orthorhombic Cu3F2Se [Immm, No. 71] / r²SCAN / calculated bandgap energy: 0.00 eV
monoclinic lanthanum yttrium gallium germanide LaYGaGe [C2, No. 5] / HSE06 / calculated bandgap energy: 0.00 eV
LaCaSi4 [P-3m1], on the lattice of SrCaSi4 / rSCAN / calculated bandgap energy: 0.00 eV
Sc3GaO [Pm-3m] / HISS+SOC / calculated bandgap energy: 0.00 eV
trigonal Ga3I3SeTe2Zn3 [P31m, No. 157] / ωB97X / calculated bandgap energy: 6.01 eV
Lu2ZrP3 [I4/mmm] / HSE06 / calculated bandgap energy: 0.00 eV
monoclinic titanium zirconium tin sulfide TiZrSnS6 [Cm, No. 8], -0.8% isotropic strain within the (001) plane / HSE06+D3(BJ) / calculated bandgap energy: 1.00 eV
tetragonal Al4BiPSb2 [P-4m2, No. 115] / MS2 / calculated bandgap energy: 0.87 eV
trigonal calcium silver arsenide CaAg2As2 [P-3m1, No. 164] / HSE12 / calculated bandgap energy: 0.00 eV
cubic intermetallic Fe3Rh [Pm-3m, No. 221] / HSE06 (remark: not the ground state) / calculated bandgap energy: 0.00 eV
rhombohedral barium bismuth aluminum oxide BaBi2Al2O7 [R32, No. 155], +1.5% isotropic strain within the (0001) plane / LDA / calculated bandgap energy: 3.45 eV
tetragonal strontium gallium oxide Sr3Ga2O6 [I4/mmm, No. 139] / TASK / calculated bandgap energy: 2.67 eV
orthorhombic AsCdP [I2_12_12_1, No. 24] / B1WC / calculated bandgap energy: 1.26 eV
hexagonal potassium aluminum silicide KAlSi [P6_3/mmc, No. 194] / HSE06 / calculated bandgap energy: 0.89 eV
monoclinic lutetium scandium aluminum sulfide LuScAl4S8 [C2/m, No. 12] / LDA / calculated bandgap energy: 0.00 eV
trigonal indium gallium aluminum antimonide InGa4AlSb6 [P3m1, No. 156], -4.5% [11-20] uniaxial strain / r²SCAN / calculated bandgap energy: 0.00 eV
tetragonal tantalum arsenide TaAs [I4_1md, No. 109], +3% shear deformation between [001] and [110] / mBJ / calculated bandgap energy: 0.00 eV
Ba2Sc2O5 [P4/mmm], at 9 GPa / WC / calculated bandgap energy: 1.61 eV
BiSnSbTe4 [R3m] / rVV10 / calculated bandgap energy: 0.23 eV
orthorhombic intermetallic VWRhPt [Pmmm, No. 47], +3% shear deformation between [100] and [001] / HSEsol / calculated bandgap energy: 0.00 eV
tetragonal At4AuIn [I-4, No. 82], keeping the AgInAt4 lattice / DD-RSH-CAM / calculated bandgap energy: 2.26 eV
orthorhombic strontium lead oxide Sr2PbO4 [Pbam, No. 55] / optB88-vdW / calculated bandgap energy: 1.55 eV; vs experimental value: band gap = 1.75 eV (orthorhombic Pbam, powder, 300 K, UV-Vis diffuse reflectance)
hexagonal HI2La [P6_3/mmc, No. 194] / HSE06+D3(BJ) / calculated bandgap energy: 3.89 eV
trigonal strontium hafnium niobium oxide SrHfNb2O8 [P-3m1, No. 164], keeping the SrHfV2O8 lattice / DD-r²SCANH / calculated bandgap energy: 7.12 eV
GaAlTeS [P3m1], -2.4% biaxial strain in the (0001) plane / DD-r²SCANH / calculated bandgap energy: 1.34 eV
MgSnAsP [I212121], on the lattice of MgGeAsP / HSE06 / calculated bandgap energy: 1.70 eV
tetragonal K6S2Se [I4/mmm, No. 139] / HSE06 / calculated bandgap energy: 3.23 eV
orthorhombic calcium zinc oxide Ca3ZnO4 [Cmmm, No. 65] / HSE06 / calculated bandgap energy: 4.54 eV
tetragonal AgAsCuO4 [I-4, No. 82] / r²SCAN-L / calculated bandgap energy: 0.25 eV
tetragonal hafnium zirconium titanium arsenide HfZrTi2As2 [I4mm, No. 107] / LDA / calculated bandgap energy: 0.00 eV
rhombohedral cadmium mercury telluride CdHg3Te4 [R3m, No. 160], 0.5 GPa / PBEsol+D3(BJ) / calculated bandgap energy: 0.00 eV
monoclinic cadmium mercury zinc sulfide CdHgZn2S4 [Cm, No. 8], 2 GPa / HSE06 / calculated bandgap energy: 2.08 eV